Simulation summary

With RPBE//rev-vdW-DF2, we obtain for the reaction AlHCl* → AlH* + Cl* on Al-terminated RuAl(100) (remark: this method puts whole depositions too far uphill) a reaction energy at infinite separation of the adsorbed species of 0.04 eV.

Calculations on w-Al0.67Sc0.33N:B with B at 16.7% of cation sites (film orientation (0001), -2% biaxial strain, Al24Sc16B8N48 simulation cell, one quasi-random structure) with r2SCAN+rVV10 (remark: not checked against measurements) yield an a lattice parameter of 3.154 Å and a lattice constant c of 4.955 Å.

With rev-vdW-DF2//r2SCAN+rVV10, we obtain for the reaction O-SiMe3* + O3 → O-SiMe2(CH2-OOOH)* (oxidant's insertion; following O-H* + SiMe3(NMe2) → O-SiMe3* + HNMe2; the grafted Si is bonded to one O of the surface) on α-cristobalite SiO2(101) with 4.9 single silanols per nm² (1.63 nm² cell) (remark: not checked against measurements; a spin crossing wasn't calculated; one determinant describes ozone poorly) an activation energy from the adsorbed state of 0.77 eV, a transition state energy with respect to the isolated reactants of 0.50 eV, a ΔE‡_rev of 2.27 eV and an overall barrier height, largest energy difference between any state and a later, higher one of 0.82 eV.

With RPBE ΔSCF on r2SCAN+rVV10 geometries, we obtain for a surface Mo atom (bonded to 10 Mo, and to 2 Cl of the adsorbate; 0.1 Å above the adsorbate-free surface's top heavy atom) beside the adsorbed product of the step MoCl4* → MoCl3* + Cl* (earlier: MoCl5 dissociates at its bond to Cl) on bare Mo(110) (coverage 0.89 per nm²) (remark: its lab check passed, but had no case like this; the product may have lower forms) a Mo 3d5/2 binding energy (referenced to the Fermi level, calibrated to one measured line) of 227.83 eV and a Mo 3d5/2 BE shift from the substrate signal of -0.06 eV.

With ωB97X-D3(BJ), we obtain for gaseous MnO(OH)2⁻ (quintet, anion of: dihydroxooxomanganese) a shortest centre–ligand Mn–O bond distance of 1.676 Å, a maximum Mn–O distance (central atom to ligand) of 1.913 Å, a smallest oxygen–manganese–oxygen angle of 102 ° and a largest O–Mn–O bond angle of 144 °.

Calculations on the BI2⁺ + H + 2e⁻ channel in electron ionization of gaseous BHI2 with CCSD(T)//ωB97X-D3(BJ) (remark: not checked against measurements) yield a minimum energy thermochemically required for the reaction at 0 K of 11.08 eV.

Calculations on Nb at the coincidence-site interface joining Mo(001) to TiN(001) (most stable site, solute coverage 1 atom per 0.79 nm², 8:9 coincidence cell, 45° rotation, TiN strained -0.7% and -0.7%) with r²SCAN (remark: an idealized interface, with no sites tried inside the TiN) yield a closest Nb-N separation at the solute atom of 2.35 Å, a closest Nb-Mo separation at the solute atom of 2.80 Å, a closest Nb-Ti separation at the solute atom of 3.16 Å, a Q_Bader(Nb solute) of 0.93 e and a volume of the Voronoi polyhedron around the Nb solute of 18.0 Å³.

Calculations on Ti on Hf's site in HfZrO4 in Pc (polar orthorhombic phase, Hf and Zr in alternate (001) planes, charge -1, spin 1/2, about C1 symmetry, nucleus: Hf with 7 O at 2.04 to 2.30 Å, 3.75 Å from the atom with the most spin) with HSE06 (remark: hardly checked against measurements for such a metal; the isotropic part lacks core polarization) yield a ¹⁷⁷Hf principal hyperfine coupling constant (smallest in magnitude) of 1.03 MHz, a principal component of A(¹⁷⁷Hf) with the second-largest magnitude of 1.08 MHz and a largest-magnitude principal value of the ¹⁷⁷Hf hyperfine tensor of 1.50 MHz.

With optB88-vdW//rev-vdW-DF2, we obtain for the reaction Si(CH3)3(N(C(CH3)(NCH3))(CH3))* → Me-amd* + Si(CH3)3* on Ir(111) (Me-amd: N,N'-dimethylacetamidinate) (remark: the same calculation in rev-vdW-DF2 missed its lab check) an activation energy (Ea) relative to the adsorbed reactant state of 0.80 eV and an energy of the activated complex relative to the reactant in the gas phase of -1.15 eV.

With r2SCAN ΔSCF, we obtain for boron at an interstitial site in cubic diamond (carbon) (charge +1, atom: B with 3 C at 1.32 to 1.46 Å, part of the defect) (remark: such values missed their lab check, which had only other elements) a B 1s BE shift referenced to the boron-on-carbon defect with charge -1 of 3.79 eV, a B 1s initial-state CLS vs. B_C (q = -1) of 3.89 eV and a final-state screening term in ΔEB(B 1s) relative to B_C(q = -1) of -0.10 eV.

With ωB97X-D3(BJ), we obtain for the transition state of the gas-phase ligand exchange Rh(C2H4)2(acac) + Al(CH3)3 → Rh(C2H4)2(CH3) + Al(acac)(CH3)2 (singlet path, step 2 of 2; acac: acetylacetonate) a scissile Rh–O bond distance of 2.09 Å, a Rh-O Mayer bond order (bond broken by the reaction) of 0.24, a scissile Al–C bond distance of 2.39 Å, an Al-C Mayer bond order (bond broken by the reaction) of 0.30, a d(Rh–C) for the bond formed by the reaction of 2.09 Å and a Rh-C MBO (bond formed on reaction) of 0.81.

Calculations on a lanthanum substitutional on hafnium next to an oxygen-site vacancy in monoclinic hafnium oxide (charge 0, spin 1/2, on the O site with 3 Hf at a mean 2.08 Å, about C1 symmetry, nucleus: Hf with 7 O at 2.03 to 2.26 Å, 3.52 Å from the atom with the most spin) with PBEsol on HSE06 geometries yield an atomic spin population (Voronoi partitioning) of 0.007 electrons.

With r²SCAN, we obtain for orthorhombic silver antimonide (Ag3Sb) in No. 59 (cell edges ordered a < c < b) a unit-cell parameter a of 4.870 Å, a length of lattice vector b of 6.009 Å and a lattice parameter c of 5.324 Å. In experiments on it, a = 4.85, b = 5.99, c = 5.24 Å (diffraction, on the paper's own axes).

With HSE06 on r2SCAN geometries, we obtain for an O atom (bonded to 3 In and 1 Zn; 3.35 Å from the defect) at an O vacancy holding two H (charge 0; as two H on metals; the missing O was bonded to 3 In; nearest metals In at 2.0 Å, In at 2.1 Å, In at 2.3 Å, In at 2.8 Å and In at 3.3 Å) in amorphous indium zinc oxide with an atomic In:Zn ratio of 5:1 (remark: such values missed their lab check; a learned potential made the glass; the sign means little, as η is near 1) a ¹⁷O quadrupole coupling constant (C_Q) of 2.27 MHz.

Calculations on the isolated neutral Cr–Pd diatomic system (lowest-lying state found, measured from the free-atom dissociation limit) with scalar-relativistic MP2 (remark: not checked against measurements) yield a V(r = 0.3 Å) of 7273.2 eV, a V(r = 0.35 Å) of 4881.2 eV, a V(r = 0.4 Å) of 3406.2 eV, a V(r = 0.45 Å) of 2443.9 eV, a V(r = 0.5 Å) of 1800.8 eV and a V(r = 0.6 Å) of 1002.0 eV.

Calculations on a T-phase (P4mm) PbZr0.5Ti0.5O3 (001) layer between two grounded Cu (001) contacts (17 cation planes thick, ending in (Zr,Ti)O2, ordered alloy, fcc Cu strained to fit the film, abrupt single-domain model) with LDA on r2SCAN+rVV10 geometries (remark: not checked against measurements; a band edge may be pinned at the Fermi level) yield an Ez in the film (+z along the out-of-plane polarization) of -3.0 MV/cm.

With PW6B95-D3(BJ)//ωB97X-D3(BJ), we obtain for the gas-phase addition reaction of OsO4 with H2 giving OsO2(OH)2 (remark: not checked against measurements) an enthalpic barrier at 298 K from infinitely separated reactants along the singlet reaction path of 99.5 kJ mol⁻¹.

With r²SCAN, we obtain for a Zn atom (bonded to 4 O; 3.99 Å from the defect) at an O vacancy (charge +2; the missing O was bonded to 1 In, 1 Ga and 1 Zn; nearest metals Zn at 2.4 Å, In at 2.9 Å, Ga at 3.2 Å, Ga at 3.3 Å and Ga at 3.4 Å) in amorphous In-Ga-Zn-O (In:Ga:Zn = 1:3:2) (remark: such values missed their lab check; a learned potential made the glass) a zinc-67 quadrupolar coupling C_Q of 37.1 MHz and an EFG tensor asymmetry of 0.37.

With HSE06 on r2SCAN geometries, we obtain for an O atom (bonded to 3 In and 1 Ga; 3.34 Å from the defect) at an O vacancy holding one H (charge +1; as H on metal; the missing O was bonded to 3 In and 1 Zn; nearest metals In at 2.1 Å, In at 2.3 Å, Zn at 2.4 Å, In at 2.7 Å and Zn at 3.1 Å) in amorphous In-Ga-Zn-O (In:Ga:Zn = 4:2:3) (remark: such values missed their lab check; a learned potential made the glass) a ¹⁷O quadrupole coupling constant (C_Q) of 3.40 MHz.

With r2SCAN-D4//ωB97X-D3(BJ), we obtain for the ionizing collision of an electron with a free AuBr2 molecule producing AuBr + Br⁺ + 2e (remark: not checked against measurements) a minimum energy thermochemically required for the reaction at 0 K of 14.50 eV.

With ωB97M(2)//PBE0-D3(BJ), we obtain for the gas-phase reaction Se(NHtBu)2 → Se(NH2)(NHtBu) + Me2C=CH2 (remark: not checked against measurements) a one-step enthalpy of the transition state relative to the reactants at 298 K of 285.1 kJ mol⁻¹.

Calculations on a Zn atom (bonded to 3 O; to 4 O without the defect; 2.43 Å from the defect) at an O vacancy (charge +2; the missing O was bonded to 4 Zn; nearest metals Zn at 2.4 Å, Zn at 2.5 Å, Zn at 2.5 Å, Zn at 2.6 Å and Zn at 2.8 Å) in amorphous indium zinc oxide with an atomic In:Zn ratio of 1:3 with HSE06 on r2SCAN geometries (remark: such values missed their lab check; a learned potential made the glass) yield a zinc-67 quadrupolar coupling C_Q of 58.9 MHz.

Calculations on the reaction SiHSiH3(g) + H* → SiH2(SiH3)* (insertion in a surface bond) at a surface Si atom on hydrogen-passivated silicon (110) surface (1.25 nm² surface cell) with rev-vdW-DF2//r2SCAN+rVV10 (remark: not checked against measurements; a structure isn't fully relaxed) yield a reaction energy ΔE, separated reactants → product of -2.68 eV.

With r²SCAN, we obtain for the As primary knock-on atom (PKA) in cubic GaAs (gallium arsenide) in No. 216 (144-atom simulation box at 0 K, one trajectory at recoil energy 15.7 eV, 4 bonded Ga neighbours, knock-on along [0.17 -1 0.01] at 48° to the direction towards one of them, Ga atom 4.4 Å forward along the recoil axis and 1.6 Å off it) (remark: not checked against measurements) a stored energy E_stored of the displacement damage after structural relaxation of 7.42 eV.

With ωB97X-D3(BJ), we obtain for the transition state of the gas-phase reaction Hf(N(CH3)2)3Cp + C6H5OH → Hf(OC6H5)(N(CH3)2)3 + CpH (singlet path; second reactant: a molecular model of a phenolic hydroxyl; surface modeled: an oxidised carbon mask, or a resist) a length of the developing hydrogen–carbon bond of 1.32 Å and a H–C Mayer bond order (forming bond) of 0.57.

With ωB97X-D3(BJ), we obtain for gaseous Ta(CF3)Cl4⁻ (doublet, anion of: tetrachloro(trifluoromethyl)tantalum) a largest Cl–Ta–Cl bond angle of 125 °.

Calculations on HfO2:(Al,Nb) in the polar Pca2₁ phase, on 3.12% and 3.12% of cation sites respectively (zero stress, single Hf30AlNbO64 SQS, homogeneous polarization switching via the tetragonal phase) with r2SCAN+rVV10 (remark: not checked against measurements; the tetragonal structure is distorted) yield a transition-state energy for polarization switching, relative to the initial polar state of 64.6 meV per formula unit, an energy of the switched state relative to the initial state, with the dopant sites unchanged of -0.7 meV per formula unit and a half the switched polarization along c of 52.0 μC/cm2.

With transition-state theory on rev-vdW-DF2//r2SCAN+rVV10, we obtain for the reaction O-H* + Si(nPr)(OMe)3 → O-Si(nPr)(OMe)2* + MeOH (Si(nPr)(OMe)3 = trimethoxy(propyl)silane) on amorphous TiO2 with 4.1 OH per nm² (1.46 nm² cell, gas at 10 Pa) (remark: this method missed its lab check on sticking probabilities; one patch of a glass that a learned potential made; the saddle covers only part of the step; the saddle may be that of another motion; with estimated vibrations) a log10(net TOF / s⁻¹) at 150 °C, without competing reactions of -0.4, a log10(net TOF / s⁻¹) at 250 °C, without competing reactions of -1.4, a log10(net TOF / s⁻¹) at 350 °C, without competing reactions of -2.1 and a log10(net TOF / s⁻¹) at 450 °C, without competing reactions of -2.5.

Calculations on hexagonal BaAg5 intermetallic in No. 191 (crystal structure from r2SCAN) with r2SCAN + SOC + Boltzmann transport with a constant mean free path (remark: the same calculation in r2SCAN missed its lab check; so anisotropic that a polycrystal's value can lie far from the mean) yield a Hall carrier density at 295 K from the absolute value of the average Hall coefficient of 2.01 ×10²² cm⁻³ and a μH/λ at 295 K (mean free path λ in nm) of 2.09 cm²/Vs.

With rev-vdW-DF2//r2SCAN+rVV10, we obtain for HfCl4 adsorbed on a full inhibitor layer of aniline (bound by aniline → C6H6N* + H*; 4.5 per nm²), less one molecule per cell, on bare C54 TiSi2(001) surface (1.57 nm² supercell) (remark: not checked against measurements; the slab has a lower form) a molecular adsorption energy (negative if bound) of -0.65 eV.

With PBE0-D3(BJ), we obtain for the gas-phase reaction MnCp(CO)2(PF3) → MnCp(CO)(PF3) + CO (remark: this method missed its lab check; a ground state's spin is unsure) a ΔH_diss(298 K) of the bond of 211.7 kJ mol⁻¹ and a reaction entropy at a temperature of 298 K and a pressure of 1 bar of 181 J/(mol K).

Calculations on the reaction Ru(chd)(CO)3 → Ru(chd)(CO)2* + CO* (Ru(chd)(CO)3 = tricarbonyl(1,3-cyclohexadiene)ruthenium) at a full inhibitor layer of butylphosphonic acid (bound by BuPO3H2 → PC4H10O3* + ½ H2; 5.6 per nm²) on bare TiN(100) surface (1.78 nm² supercell) with optB88-vdW//r2SCAN+rVV10 (remark: not checked against measurements; a surface atom is drawn up, over an unknown barrier; from a constrained structure, not a true saddle; its electronic state is in doubt) yield a TS energy relative to separated reactants of 8.31 eV, an activation barrier from the adsorbed state of 8.81 eV and a change in transition-state energy on inhibition, inhibited minus uninhibited, most favourable site on each surface of 9.06 eV.